Gd2Co2AlC [Immm] was studied in r2SCAN, where its modulus of rigidity equals 38 GPa and its E-modulus equals 103 GPa.
pyrochlore Gd₂Mo₂O₇ was studied in r²SCAN, with the LDA for the positron, where its perfect-crystal positron annihilation lifetime equals 146.3 ps.
monoclinic lanthanum(III) phosphate was studied in a calculation of Ce³⁺'s light (r²SCAN+U ΔSCF and a learned potential's force constants), where its linewidth of each of the two Ce(III) emission sub-bands at 300 K equals 296 meV.
Within the study of doping limits (r²SCAN+rVV10, against HSE06's band edges), Bi2 Sn3 Te6 [R3̄m, rhombohedral] is found to have an n-type doping limit (E_CBM − EF) of 0.41 eV and a p-type Fermi level limit above Ev of -0.19 eV.
Within r2SCAN, Ge1 N1 Y3 [Cmcm, orthorhombic] is found to have a crystallographic density Dx of 5.57 g/cc, an energy above the lowest-energy combination of other phases of 81 meV per atom, an E_coh of 5.40 eV atom⁻¹ and a DOS(EF) of 0.54 per eV per atom.
Ga9 La3 Zn2 [Immm, orthorhombic] was studied in r2SCAN, where its E_form equals -0.55 eV atom⁻¹.
Al3 Er3 Ge2 Ni1 [P6̄2m, hexagonal] was studied in r2SCAN (remark: 4f moments left out), where its total magnetic moment per atom equals 0.00 μB/atom.
A single niobium impurity atom in B16 Nb1 Sc7 [P6/mmm, hexagonal] was studied in r2SCAN, where its dopant solution energy equals -3.09 eV, its enthalpy of solution of the dopant at saturation equals 0.05 eV and its solute misfit volume ΔV equals -4.0 Å^3.
Within r2SCAN, Sm3Pd2Ge3 [Cmcm] is found to have a compression modulus of 87 GPa.
Er1 O6 Sm3 [Ia3̄, cubic] was studied in r2SCAN, where its hole self-trapping energy equals 0.452 eV and its energy of the self-trapped hole level above the valence band maximum equals 1.34 eV.
Within HSE06+D3, Pb2 S1 Sb2 Te4 [P3̄m1, trigonal] is found to have an E_form of -0.29 eV atom⁻¹.
Within r2SCAN, interstitial H in YNiGa5 [P4/mmm] is found to have an interstitial hydrogen binding energy of -0.61 eV, a volume change on inserting one H atom of 4.4 Å^3 and a net cell magnetic moment change ΔM for one added H atom of 0.00 Bohr magnetons.
Within r2SCAN, a (1 1 1) slab of C1 Rh3 Y1 [Pm3̄m, cubic] (remark: on (111), next to Rh and Y) is found to have an energy of dissociatively adsorbed H₂ with adjacent fragments, using the r²SCAN functional of -2.07 eV.
Within r2SCAN, the (0001) surface of La6WO12 [R-3] is found to have an ionization energy of 5.53 eV.
Within HSE06, GeSe2 [Fdd2] is found to have a theoretical minimum vertical gap between the valence and conduction bands of 2.51 eV and a theoretical energy gap including spin-orbit interaction of 2.41 eV. In the lab, GeSe2 (P21/c) shows a band gap of 2.5 eV (crystalline). In the lab, GeSe2 (amorphous) shows an optical gap of 2.2 eV (optical absorption).
Cu3 Er3 Sb4 [I4̄3d, cubic] (temperature: 300, doping: 20) was studied in a constant relaxation time in r²SCAN with spin-orbit coupling, where its S (n-type, 10²⁰ cm⁻³, 300 K, constant τ) equals -61 μV K⁻¹ and its S (p-type, 10²⁰ cm⁻³, 300 K, constant τ) equals 170 μV K⁻¹.
Within r2SCAN, Al7 N8 Sc1 [Cm, monoclinic] is found to have a compression modulus of 199 GPa.
Within r2SCAN, Dy2 Se1 Sn1 [I4₁/amd, tetragonal] is found to have a crystallographic density Dx of 8.04 g/cc, an energy above the lowest-energy combination of other phases of -2 meV per atom and a DOS(EF) of 0.18 per eV per atom.
Within r2SCAN, a (1 1 1) slab of Mo1 Sc1 [Pm3̄m, cubic] (remark: perhaps lowered by a distortion) is found to have a specific surface energy of 1.45 J m⁻².
Within r2SCAN, Sm5Tl4 [I4/mmm] is found to have a compression modulus of 56 GPa.
Within r²SCAN+rVV10, Al1 Ga3 Sb4 [P4̄3m, cubic] is found to have a compression modulus of 56 GPa.
Within r²SCAN+rVV10, a (101̄0) slab of Al1 Hf4 N3 [P6₃/mmc, hexagonal] is found to have a work function of 3.17 eV.
Within r2SCAN, Mg3 S1 Se2 [P3̄m1, trigonal] is found to have a V/N of 19.5 Å³/atom.
Within GW (G₀W₀@r²SCAN), sinoite (disilicon dinitride oxide) (start: r²SCAN) is found to have a theoretical band gap Eg of 7.63 eV.
Cu2 Li1 Si1 [Fm3̄m, cubic] was studied in r2SCAN, where its V/N equals 11.6 Å³/atom. In experiments on it, the volume is 12.04 Å³/atom (diffraction).
Within LDA, MAX-phase Zr₂GaC is found to have a crystallographic density Dx of 6.76 g/cc, an energy above the lowest-energy combination of other phases of 30 meV per atom and a DOS(EF) of 0.34 per eV per atom.
Within PBEsol, As3 Se1 Zr2 [P4mm, tetragonal] is found to have an E_form of -1.03 eV atom⁻¹.
Within r2SCAN, a (1 1 0) slab of Cu1 O32 Zr15 [P1, triclinic] is found to have a specific surface energy of 1.34 J m⁻².
The (110) surface of Nb2W3Mo4 [I4/mmm] was studied in r2SCAN, where its specific surface energy equals 3.08 J m⁻².
BiGaO3 [Pcca] was studied in a search for surface states (r²SCAN), where its theoretical band gap narrowing due to unoccupied surface states equals 0.00 eV, its theoretical intrusion of filled surface bands into the bulk gap equals 0.01 eV and its theoretical combined extension of occupied and unoccupied surface states into the gap equals 0.01 eV.
rhombohedral Y₂Fe₁₇ was studied in r2SCAN, where its total magnetic moment per atom equals 2.26 μB/atom. Measurements on Y2Fe17 (R-3m) find a saturation moment per atom of 1.768 μB (powder, 4.2 K, vibrating sample magnetometer).
Within r2SCAN, PdSi26C27 [F-43m] is found to have a crystallographic density Dx of 3.42 g/cc, an energy above the lowest-energy combination of other phases of 100 meV per atom, an E_coh of 6.33 eV atom⁻¹ and a DOS(EF) of 0.07 per eV per atom.